1. trigonal TlCdBiCl$_{6}$ (space group P312): hybrid DFT (HSE06) theoretical minimum direct energy gap 4.465 eV
2. tetragonal indium gallium aluminum nitride InGaAl2N4 (space group P-42m): AM05 theoretical bandgap energy 1.85 eV
3. Cs2AuAs (space group Cmcm), at 6 GPa: HISS+SOC theoretical minimum direct energy gap 1.326 eV
4. orthorhombic Y$_{2}$Pt$_{2}$Zn (space group Immm): PET-MAD-S 1.6 (machine-learned potential) G$_{Hill}$ 38.92 GPa, modulus of elasticity (Hill average) 103.9 GPa, Hill-averaged Poisson ratio 0.335, polycrystalline longitudinal sound velocity 3.908 km s⁻¹, transverse wave speed c$_{T}$ in a polycrystalline solid 1.948 km s⁻¹, Debye characteristic temperature from elastic data 237.7 K
5. cubic CaLaCuGa (space group F$\bar{4}$3m): DFT (PBEsol) (remark: without LO-TO splitting) top zone-centre optical mode 179 cm^-1
6. CuZn2GaTe4 (space group I-42m): Hartree-Fock average volume per atom 31.8 A^3/atom
7. Mg6S5Se (space group P-3m1): DFT (PBEsol) average volume per atom 17.9 A^3/atom
8. tetragonal CuSc$_{3}$As$_{2}$Te$_{2}$ (space group P$\bar{4}$m2): DFT (PBEsol) hole effective mass (harmonic mean over directions) 0.811 m0, G$_{Hill}$ 6.46 GPa, modulus of elasticity (Hill average) 18.67 GPa, elastic stiffness constant C$_{11}$ 71.76 GPa, elastic stiffness constant C$_{12}$ 45.18 GPa
9. tetragonal Ta$_{4}$MnCo (space group I422): PET-OMat-S (machine-learned potential) softest optical mode frequency at q = 0 (negative if unstable) 72.94 cm^-1
10. rhombohedral GdAlO$_{3}$ (space group R$\bar{3}$c): SevenNet-0 (machine-learned potential) average volume per atom 10.6 A^3/atom [measured: GdAlO3 (Pnma): volume = 10.38 Å³/atom (295 K, diffraction)]
11. GeNb2GaSb2 (space group P-4m2): DFT (LDA) theoretical bandgap energy 0.00 eV
12. monoclinic Lu$_{4}$PAsBiSb (space group P2/m): MACE-MPA-0 (machine-learned potential) G$_{Hill}$ 39.86 GPa, modulus of elasticity (Hill average) 100.3 GPa, Hill-averaged Poisson ratio 0.258, polycrystalline longitudinal sound velocity 3.616 km s⁻¹, transverse wave speed c$_{T}$ in a polycrystalline solid 2.066 km s⁻¹, Debye characteristic temperature from elastic data 233.0 K
13. cubic ordered RbCl$_{0.25}$Br$_{0.75}$ (space group Pm$\bar{3}$m): optB88-vdW electron band mass 0.38 m0
14. orthorhombic KGaSe$_{3}$ (space group Cmc2$_{1}$): PET-OMAD-S (machine-learned potential) max. Γ phonon freq. (computed cell) 223.1 cm^-1
15. tetragonal Ag$_{2}$CoSiO$_{4}$ (space group I$\bar{4}$2m): SevenNet-0 (machine-learned potential) softest optical mode frequency at q = 0 (negative if unstable) 37.63 cm^-1
16. tetragonal ScAl$_{4}$Sb$_{5}$ (space group I$\bar{4}$): DFT (LDA) formation energy -0.15 eV atom⁻¹
17. tetragonal Na$_{2}$BeGeS$_{4}$ (space group I$\bar{4}$): DFT (r2SCAN) electron band mass 2.21 m0
18. monoclinic Mg$_{6}$Ga$_{3}$Si$_{2}$Ge (space group C2), -2.4% equibiaxial strain in (001), other strain components zero: PET-OMAD-S (machine-learned potential) energy difference ΔE with respect to the unstrained lattice 10.70 meV atom⁻¹, ⟨σ$_{∥}$⟩ (tension positive) -3.953 GPa
19. KIn2F7 (space group Cmmm): PET-MAD-S 1.6 (machine-learned potential) average volume per atom 15.0 A^3/atom [measured: KIn2F7 (P21/m): volume = 14.44 Å³/atom (diffraction)]
20. 1T-NbTe$_{2}$, ε = -1.5% along [1$\bar{1}$00], all other strain components zero: rVV10 average DOS within approximately ±0.2 eV of the Fermi level 0.713 states/eV per atom, average electron speed at the Fermi level 4.164 10⁵ m/s, energy difference ΔE with respect to the unstrained lattice 1.878 meV atom⁻¹, uniaxial stress (tension positive) -1.506 GPa
21. cubic RuNiZnGa (space group F$\bar{4}$3m): HISS softest optical mode frequency at q = 0 (negative if unstable) 214.4 cm^-1
22. rhombohedral BaTiO3 (space group R3m): DFT (r2SCAN) softest optical mode frequency at q = 0 (negative if unstable) 171.1 cm^-1, orientation-averaged phonon thermal conductivity at room temperature 7.114 W m⁻¹ K⁻¹, κ$_{ph}$(300 K) perpendicular to the c axis 7.316 W m⁻¹ K⁻¹, κ$_{L}$ along the c axis at room temperature 6.710 W m⁻¹ K⁻¹, average κ$_{L}$ at room temperature (isotopically pure) 7.144 W m⁻¹ K⁻¹ [measured: BaTiO3 (P4mm): thermal conductivity = 6.2 W/(m K) (300 K), thermal conductivity = 5.5 W/(m K) (in the basal plane, 300 K, steady state), thermal conductivity = 4 W/(m K) (along c, 300 K, steady state)]
23. tetragonal YNb$_{2}$Al$_{4}$ (space group I4/mmm): TPSS formation energy -0.43 eV atom⁻¹
24. A15 Mo3Ge (space group Pm-3n): DFT (r2SCAN) average volume per atom 15.1 A^3/atom